{"compound": "Mg2Zn2OF6", "space_group": "Pmmn, no. 59", "method": "DFT-PBEsol", "density [g/cm3]": 4.390, "mean nearest-neighbour distance [Å]": 1.976, "unit-cell parameter a [Å]": 6.623, "unit-cell edge length b [Å]": 7.094, "cell parameter along the c axis [Å]": 4.981, "average distance from the Zn site to its 7 nearest neighbors [Å]": 2.168}
{"compound": "AgPdAl2", "space_group": "Fm-3m, no. 225", "method": "DFT-PBE", "density [g/cm3]": 7.233, "mean nearest-neighbour distance [Å]": 2.714, "unit-cell parameter a [Å]": 6.269, "average distance from the Ag site to its 8 nearest neighbors [Å]": 2.714}
{"compound": "cubic perovskite NaMgF3", "method": "DFT-PBE", "density [g/cm3]": 2.822, "mean nearest-neighbour distance [Å]": 2.136, "unit-cell parameter a [Å]": 3.944, "average distance from the Na site to its 12 nearest neighbors [Å]": 2.789, "lab value": "a = 3.955 Å (perovskite, high-temperature form, above 900 C); NaMgF3 (neighborite, perovskite type, Pcmn, Pnma): density 3.058 g/cm³ (X-ray density)"}
{"compound": "Sn6C5Ge", "space_group": "P3m1, no. 156", "method": "rev-vdW-DF2", "density [g/cm3]": 6.486, "mean nearest-neighbour distance [Å]": 2.243, "unit-cell parameter a [Å]": 3.641, "cell parameter along the c axis [Å]": 18.84, "Sn-site bond distance averaged over the first neighbor shell [Å]": 2.217}
{"compound": "AgGaO2", "space_group": "R3m, no. 160", "method": "rev-vdW-DF2", "density [g/cm3]": 6.410, "mean nearest-neighbour distance [Å]": 1.949, "unit-cell parameter a [Å]": 3.170, "cell parameter along the c axis [Å]": 18.71, "average distance from the Ag site to its 3 nearest neighbors [Å]": 2.296}
{"compound": "C2SiN4", "space_group": "Pm", "method": "DFT (LDA)", "density [g/cm3]": 3.501, "mean nearest-neighbour distance [Å]": 1.493, "unit-cell parameter a [Å]": 6.638, "unit-cell edge length b [Å]": 2.576, "cell parameter along the c axis [Å]": 6.716, "lattice angle β of the conventional cell [degrees]": 116.7}
{"compound": "AuGaF4", "space_group": "Cmmm", "method": "PBE+D3(BJ)", "density [g/cm3]": 6.212, "mean nearest-neighbour distance [Å]": 1.997, "unit-cell parameter a [Å]": 7.664, "unit-cell edge length b [Å]": 8.052, "cell parameter along the c axis [Å]": 2.969, "average distance from the Ga site to its 6 nearest neighbors [Å]": 1.929}
{"compound": "KEuPd5Ag5", "space_group": "Cmm2, no. 35", "method": "DFT-PBEsol", "density [g/cm3]": 9.105, "mean nearest-neighbour distance [Å]": 2.790, "unit-cell parameter a [Å]": 5.426, "unit-cell edge length b [Å]": 9.492, "cell parameter along the c axis [Å]": 8.941, "Ag-site bond distance averaged over the first neighbor shell [Å]": 2.737}
{"compound": "GaAlNSb", "space_group": "P-6m2", "method": "DFT-PBE", "density [g/cm3]": 4.599, "mean nearest-neighbour distance [Å]": 2.394, "unit-cell parameter a [Å]": 4.147, "cell parameter along the c axis [Å]": 5.637, "average distance from the Sb site to its 3 nearest neighbors [Å]": 2.394}
{"compound": "K3ClBr2", "space_group": "P3m1", "system": "P3m1 order with 12% unlike pairs", "method": "DFT-PBEsol", "density [g/cm3]": 2.570, "mean nearest-neighbour distance [Å]": 3.224, "unit-cell parameter a [Å]": 4.428, "cell parameter along the c axis [Å]": 23.78}
{"compound": "cubic BaZrO3", "space_group": "Pm-3m, no. 221", "method": "DFT-PBE", "density [g/cm3]": 6.063, "mean nearest-neighbour distance [Å]": 2.291, "unit-cell parameter a [Å]": 4.231, "average distance from the Zr site to its 6 nearest neighbors [Å]": 2.116, "lab value": "density 6.26 g/cm³ (cubic, theoretical (X-ray) density), a = 4.19 Å"}
{"compound": "cubic CaZrO3", "space_group": "Pm-3m", "method": "DFT-PBEsol", "density [g/cm3]": 4.318, "mean nearest-neighbour distance [Å]": 2.220, "unit-cell parameter a [Å]": 4.101, "average distance from the Zr site to its 6 nearest neighbors [Å]": 2.050, "lab value": "a = 4.02 Å (diffraction); CaZrO3 (perovskite type, Pnma): density 4.621 g/cm³ (X-ray cell volume)"}
{"compound": "Sr2InNbO6", "space_group": "Fm-3m, no. 225", "method": "DFT-PBEsol", "density [g/cm3]": 5.887, "mean nearest-neighbour distance [Å]": 2.160, "unit-cell parameter a [Å]": 8.145, "average distance from the Nb site to its 6 nearest neighbors [Å]": 1.962}
{"compound": "MnCr2O4", "space_group": "F-43m", "system": "+2% biaxial strain in the (001) plane", "method": "DFT-PBEsol", "density [g/cm3]": 4.994, "mean nearest-neighbour distance [Å]": 1.985, "minimum first-shell distance around O [Å]": 1.978, "longest O bond length in the first coordination shell [Å]": 2.018, "out-of-plane strain normal to (001) [%]": -2.451, "lab value": "unstrained MnCr2O4 (spinel, Fd-3m): density 4.952 g/cm³ (X-ray)"}
{"compound": "Sr5Ag4Al", "space_group": "P4/mmm", "method": "DFT-PBEsol", "density [g/cm3]": 5.187, "mean nearest-neighbour distance [Å]": 3.333, "unit-cell parameter a [Å]": 3.824, "Ag-site bond distance averaged over the first neighbor shell [Å]": 3.476}
{"compound": "V2S3Te", "space_group": "P3m1, no. 156", "method": "PBE+D3(BJ)", "density [g/cm3]": 4.974, "mean nearest-neighbour distance [Å]": 2.400, "unit-cell parameter a [Å]": 3.229, "cell parameter along the c axis [Å]": 12.04, "average distance from the V site to its 6 nearest neighbors [Å]": 2.433}
{"compound": "AuAg3In2", "space_group": "P-6m2, no. 187", "method": "DFT-PBEsol", "density [g/cm3]": 11.22, "mean nearest-neighbour distance [Å]": 2.765, "unit-cell parameter a [Å]": 4.728, "cell parameter along the c axis [Å]": 5.734, "Ag-site bond distance averaged over the first neighbor shell [Å]": 3.022}
{"compound": "InYAl2N4", "space_group": "Pm, no. 6", "method": "DFT-PBE", "density [g/cm3]": 4.840, "mean nearest-neighbour distance [Å]": 1.974, "unit-cell parameter a [Å]": 5.207, "unit-cell edge length b [Å]": 3.384, "cell parameter along the c axis [Å]": 6.109, "lattice angle β of the conventional cell [degrees]": 90.30}
{"compound": "Li6O2ClI", "space_group": "P4/mmm, no. 123", "method": "DFT-PBE", "density [g/cm3]": 2.997, "mean nearest-neighbour distance [Å]": 2.150, "unit-cell parameter a [Å]": 4.023, "cell parameter along the c axis [Å]": 8.079, "average distance from the Li site to its 2 nearest neighbors [Å]": 2.014}
{"compound": "YLiOSe", "space_group": "P3m1", "method": "DFT-PBE", "density [g/cm3]": 4.131, "mean nearest-neighbour distance [Å]": 2.179, "unit-cell parameter a [Å]": 3.970, "cell parameter along the c axis [Å]": 5.620, "average distance from the Se site to its 3 nearest neighbors [Å]": 2.382}
{"compound": "CaAl2", "space_group": "I4/mmm", "method": "DFT-PBEsol", "density [g/cm3]": 2.404, "mean nearest-neighbour distance [Å]": 2.917, "unit-cell parameter a [Å]": 3.330, "cell parameter along the c axis [Å]": 11.71, "average distance from the Al site to its 13 nearest neighbors [Å]": 3.148, "lab value": "CaAl2 (Fd-3m): density 2.405 g/cm³ (X-ray density)"}
{"compound": "spinel Mg2VO4", "system": "opposite spins on successive (001) layers", "method": "DFT (LDA)", "density [g/cm3]": 3.884, "mean nearest-neighbour distance [Å]": 1.872, "lab value": "Mg2VO4 (spinel, Fd-3m): density 3.66 g/cm³ (X-ray density)"}
{"compound": "FeBi2SnO6", "space_group": "R3, no. 146", "method": "DFT-PBEsol", "density [g/cm3]": 8.638, "mean nearest-neighbour distance [Å]": 2.093, "unit-cell parameter a [Å]": 5.752, "cell parameter along the c axis [Å]": 13.86, "average distance from the Fe site to its 6 nearest neighbors [Å]": 2.127}
{"compound": "MnAgP", "space_group": "P-62m, no. 189", "method": "DFT-PBE", "remark": "not the ground state", "density [g/cm3]": 6.538, "mean nearest-neighbour distance [Å]": 2.548, "unit-cell parameter a [Å]": 6.707, "cell parameter along the c axis [Å]": 3.790, "average distance from the Ag site to its 4 nearest neighbors [Å]": 2.548}
{"compound": "wurtzite BAs", "method": "DFT-PBEsol", "density [g/cm3]": 5.219, "mean nearest-neighbour distance [Å]": 2.064, "unit-cell parameter a [Å]": 3.363, "cell parameter along the c axis [Å]": 5.568, "average distance from the As site to its 4 nearest neighbors [Å]": 2.069, "lab value": "BAs (F-43m): density 5.22 g/cm³"}
{"compound": "PtIrNiAl", "space_group": "R3m, no. 160", "method": "DFT-PBE", "density [g/cm3]": 14.01, "mean nearest-neighbour distance [Å]": 2.486, "unit-cell parameter a [Å]": 4.318, "cell parameter along the c axis [Å]": 20.82, "Pt-site bond distance averaged over the first neighbor shell [Å]": 2.802}
{"compound": "NbMoSe3Te", "space_group": "P3m1, no. 156", "method": "r²SCAN+rVV10", "density [g/cm3]": 6.738, "mean nearest-neighbour distance [Å]": 2.601, "unit-cell parameter a [Å]": 3.438, "cell parameter along the c axis [Å]": 13.32, "average distance from the Nb site to its 6 nearest neighbors [Å]": 2.677}
{"compound": "TiSiO4", "space_group": "P-6m2", "method": "DFT-r2SCAN", "density [g/cm3]": 1.890, "mean nearest-neighbour distance [Å]": 1.661, "unit-cell parameter a [Å]": 5.592, "cell parameter along the c axis [Å]": 9.081, "average distance from the Ti site to its 4 nearest neighbors [Å]": 1.803}
{"compound": "cubic perovskite CaMoO3", "space_group": "Pm-3m, no. 221", "method": "DFT-PBE", "density [g/cm3]": 4.954, "mean nearest-neighbour distance [Å]": 2.139, "unit-cell parameter a [Å]": 3.951, "average distance from the Ca site to its 12 nearest neighbors [Å]": 2.794, "lab value": "CaMoO3 (perovskite type, Pnma): density 5.171 g/cm³ (X-ray cell volume)"}
{"compound": "W2MoN3", "space_group": "Amm2", "method": "DFT-r2SCAN", "density [g/cm3]": 13.67, "mean nearest-neighbour distance [Å]": 2.168}
{"compound": "InAlS3", "space_group": "Cm, no. 8", "method": "DFT-r2SCAN", "density [g/cm3]": 3.749, "mean nearest-neighbour distance [Å]": 2.374, "unit-cell parameter a [Å]": 15.83, "unit-cell edge length b [Å]": 3.757, "cell parameter along the c axis [Å]": 7.223, "lattice angle β of the conventional cell [degrees]": 100.9}
{"compound": "V2TaNbS8", "space_group": "C2/m, no. 12", "method": "DFT (LDA)", "density [g/cm3]": 5.173, "mean nearest-neighbour distance [Å]": 2.324, "unit-cell parameter a [Å]": 10.56, "unit-cell edge length b [Å]": 6.387, "cell parameter along the c axis [Å]": 6.016, "lattice angle β of the conventional cell [degrees]": 90.37}